First-principles data

Experiment gives undoped CaF2 (Fm-3m) a band gap of 12.0 eV (approximate value). Calculations on Pb_Ca in calcium fluoride in Fm-3m, no. 225 (1 in 16) with vdW-DF3-opt1 yield a theoretical largest gap near EF of 5.951 eV and a theoretical energy gap between occupied and unoccupied states of 5.951 eV. With r2SCAN+D4, we obtain for Ba3InSe4Cl in I4/mcm, no. 140 a theoretical largest gap near EF of 2.848 eV and a theoretical energy gap between occupied and unoccupied states of 2.848 eV. Measurements on undoped SrSnO3 (orthorhombic perovskite, Pnma) find a band gap of 4.27 eV (indirect). With HSE, we obtain for neutral Vac_O (site 1 of 3) in strontium stannate in P21/m, no. 11 (30-atom cell) a theoretical largest gap near EF of 3.233 eV and a theoretical energy gap between occupied and unoccupied states of 3.233 eV. Calculations on a neutral Mn-on-V antisite in K2BaMnV2O8 in P-3m1 (28-atom cell) with B3LYP yield a theoretical largest gap near EF of 3.359 eV, a theoretical energy gap between occupied and unoccupied states of 3.359 eV, a total spin magnetic moment of the cell of 12 μ_B and a maximum local spin moment of 4.407 μ_B. In the lab, AgAlS2 (I-42d) shows a band gap of 3.13 eV (chalcopyrite). With DD-RSH-CAM, we obtain for chalcopyrite silver aluminium sulfide in I-42d, no. 122 a theoretical largest gap near EF of 3.782 eV and a theoretical energy gap between occupied and unoccupied states of 3.782 eV. Calculations on Hg_In (site 2 of 2) in Rb4In2S5 in P-1, no. 2 (1 in 8) with GGA-PBEsol yield a theoretical largest gap near EF of 2.016 eV and a theoretical energy gap between occupied and unoccupied states of 0.027 eV. Calculations on Ti substituting for Rh in Rb3RhF6 in P-1 (1 in 4) with LC-ωPBE yield a theoretical largest gap near EF of 8.453 eV, a theoretical energy gap between occupied and unoccupied states of 8.453 eV, a total spin magnetic moment of the cell of 1 μ_B and a maximum local spin moment of 0.764 μ_B. With HSE, we obtain for neutral Hg_S (site 1 of 4) in HgZn5S4Se2 in P1, no. 1 (24-atom cell) a theoretical largest gap near EF of 0.875 eV and a theoretical energy gap between occupied and unoccupied states of 0.216 eV. With evGW0@r2SCAN, we obtain for S_Se (site 2 of 2) in Ca2MgSe3 in Immm, no. 71 (1 in 15) a theoretical largest gap near EF of 3.473 eV and a theoretical energy gap between occupied and unoccupied states of 3.473 eV. Calculations on a neutral Li-on-Cd antisite (site 3 of 3) in RbLiCd3O4 in Cm (27-atom cell) with DD-PBE0 yield a theoretical largest gap near EF of 1.402 eV, a theoretical energy gap between occupied and unoccupied states of 1.344 eV, a total spin magnetic moment of the cell of 1 μ_B and a maximum local spin moment of 0.613 μ_B. As measured, undoped Mg2PN3 (Cmc21) has a band gap of 5.3 eV (powder, N K-edge X-ray emission and absorption spectroscopy). Calculations on Se_P in wurtzite-derived Mg2PN3 (1 in 6) with rev-vdW-DF2+U yield a theoretical largest gap near EF of 1.668 eV and a theoretical energy gap between occupied and unoccupied states of 0.349 eV. Calculations on neutral Cu_i in manganese(II) fluorosulfate in P-3, no. 147 (33-atom cell) with HSE12 (remark: doubtful) yield a theoretical largest gap near EF of 3.486 eV, a theoretical energy gap between occupied and unoccupied states of 3.486 eV, a total spin magnetic moment of the cell of 14 μ_B and a maximum local spin moment of 4.666 μ_B.